According to GGA-PBEsol, MnFeCoNi5 (space group Pmm2) (+3.6% biaxial strain in the (001) plane, other dimensions held) has a density of states within about 0.2 eV of the Fermi level of 0.792 states/eV per atom, a spin polarisation near the Fermi level of -31.53 %, a largest spin moment on one atom of 3.291 μB, an energy relative to the unstrained cell of 35.75 meV/atom and a mean in-plane stress, positive in tension of 13.57 GPa. At the MS2 level, TiWC (space group P3m1, no. 156) shows a density of states within about 0.2 eV of the Fermi level of 0.274 states/eV per atom and a mean Fermi velocity of 2.247 10⁵ m/s. According to GGA-PBE, Ni₆InAs (space group P4/mmm, no. 123) ((001) biaxial strain, ε = -0.5%) (remark: doubtful) has a density of states within about 0.2 eV of the Fermi level of 0.628 states/eV per atom. According to GGA-PBE, TaSi₃C₂Ge₂ (space group Cm, no. 8) has a density of states within about 0.2 eV of the Fermi level of 0.249 states/eV per atom. According to LDA, PdCuNiSn (space group Pmn2₁, no. 31) has a density of states within about 0.2 eV of the Fermi level of 0.477 states/eV per atom. According to GGA-PBE, MAX-phase Ti₂AlN has a density of states within about 0.2 eV of the Fermi level of 0.467 states/eV per atom. According to optB88-vdW, GeCSi₆ (space group Cm, no. 8) ((100) biaxial strain, ε = -3.6%) has a density of states within about 0.2 eV of the Fermi level of 0.109 states/eV per atom, an energy relative to the unstrained cell of 31.41 meV/atom and a mean in-plane stress, positive in tension of -7.646 GPa. At the GGA-PBEsol level, TaAs (space group P6₃/mmc, no. 194) shows a density of states within about 0.2 eV of the Fermi level of 0.325 states/eV per atom. At the LDA (VWN) level, In₂NP (space group P-3m1, no. 164) shows a density of states within about 0.2 eV of the Fermi level of 0.409 states/eV per atom and a mean Fermi velocity of 6.651 10⁵ m/s. According to GGA-PBE, Gd₂MnAlO₆ (space group R-3, no. 148) (at 4 gigapascals) has a density of states within about 0.2 eV of the Fermi level of 0.370 states/eV per atom, a spin polarisation near the Fermi level of 93.79 % and a largest spin moment on one atom of 6.790 μB. According to PBE+D3(BJ)-ATM, WC-type NbN has a density of states within about 0.2 eV of the Fermi level of 0.114 states/eV per atom, a shear modulus (Hill average) of 221.3 GPa, a Young's modulus (Hill average) of 542.4 GPa, an elastic constant C11 of 584.8 GPa, an elastic constant C12 of 220.5 GPa and an elastic constant C13 of 141.5 GPa. Experiment gives NbN (hexagonal epsilon, P63/mmc) a Young's modulus of 510 GPa (ceramic, 300 K, ultrasonic measurements). Experiment gives NbN (hexagonal epsilon-NbN, P63/mmc) a shear modulus of 200.5 GPa (ceramic, 300 K, ultrasonic interferometry). According to GGA-PBE, Cr3Si-type V₃Pt ([001] axis strained uniaxially by +3%) has a density of states within about 0.2 eV of the Fermi level of 1.397 states/eV per atom, an energy relative to the unstrained cell of 12.26 meV/atom and a uniaxial stress, positive in tension of 9.412 GPa. According to r²SCAN, InBNSb (space group P3m1) has a density of states within about 0.2 eV of the Fermi level of 0.116 states/eV per atom. According to GGA-PBE, Mg₆GaSn (space group P4/mmm, no. 123) has a density of states within about 0.2 eV of the Fermi level of 0.423 states/eV per atom. According to revPBE, KCu3MnS4 (space group P-43m) has a density of states within about 0.2 eV of the Fermi level of 0.630 states/eV per atom, a spin polarisation near the Fermi level of 99.96 % and a largest spin moment on one atom of 2.891 μB. At the GGA-PBE level, InAlBi₂ (space group R-3m, no. 166) (constrained to the InAlSb₂ lattice) shows a density of states within about 0.2 eV of the Fermi level of 0.514 states/eV per atom and a mean Fermi velocity of 9.338 10⁵ m/s. At the GGA-PBE level, Na (space group P63/mmc) shows a density of states within about 0.2 eV of the Fermi level of 0.462 states/eV per atom. At the LDA level, NiSi (space group Pmmn, no. 59) ([010] axis strained uniaxially by +3.6%) shows a density of states within about 0.2 eV of the Fermi level of 0.260 states/eV per atom, a mean Fermi velocity of 5.785 10⁵ m/s, an energy relative to the unstrained cell of 3.357 meV/atom and a uniaxial stress, positive in tension of 3.326 GPa. According to r²SCAN, Mo₂Ga (space group P6₃/mmc, no. 194) has a density of states within about 0.2 eV of the Fermi level of 0.755 states/eV per atom. At the PBE+D3(BJ) level, CuAlO2 (space group P4/mmm) shows a density of states within about 0.2 eV of the Fermi level of 0.263 states/eV per atom and a mean Fermi velocity of 1.791 10⁵ m/s. According to GGA-PBEsol, Re₃B (space group Cmcm, no. 63) (at 10 gigapascals) has a density of states within about 0.2 eV of the Fermi level of 0.532 states/eV per atom. According to GGA-PBEsol, Zr2NO (space group R-3m) has a density of states within about 0.2 eV of the Fermi level of 0.384 states/eV per atom and a mean Fermi velocity of 7.178 10⁵ m/s. According to vdW-DF-cx, fluorite-type Al2Cu (space group Fm-3m) has a density of states within about 0.2 eV of the Fermi level of 0.282 states/eV per atom and a mean Fermi velocity of 11.45 10⁵ m/s. According to LDA, SnTe (space group Pnma, no. 62) has a density of states within about 0.2 eV of the Fermi level of 0.027 states/eV per atom. According to revTPSS, NiAs-type PtSb has a density of states within about 0.2 eV of the Fermi level of 0.476 states/eV per atom. At the GGA-PBE level, CoAuAl₆ (space group P-6m2, no. 187) shows a density of states within about 0.2 eV of the Fermi level of 0.570 states/eV per atom. At the r²SCAN level, TiNb₃Ru₄ (space group P4/mmm, no. 123) ((001) biaxial strain, ε = -3.6%) shows a density of states within about 0.2 eV of the Fermi level of 0.935 states/eV per atom. At the GGA-PBE level, LiAgCu (space group Imma, no. 74) shows a density of states within about 0.2 eV of the Fermi level of 0.311 states/eV per atom. According to r²SCAN, bcc Ti has a density of states within about 0.2 eV of the Fermi level of 2.233 states/eV per atom and a mean Fermi velocity of 3.003 10⁵ m/s. According to GGA-PBE, NiZnInSb (space group P3m1, no. 156) has a density of states within about 0.2 eV of the Fermi level of 0.395 states/eV per atom and a mean Fermi velocity of 7.698 10⁵ m/s. At the GGA-PBE level, VCrP₈ (space group C2, no. 5) shows a density of states within about 0.2 eV of the Fermi level of 0.307 states/eV per atom. At the r²SCAN level, Si5C3 (space group Pm) (-1% uniaxial strain along [100]) shows a density of states within about 0.2 eV of the Fermi level of 0.120 states/eV per atom, an energy relative to the unstrained cell of 1.257 meV/atom and a uniaxial stress, positive in tension of -3.183 GPa.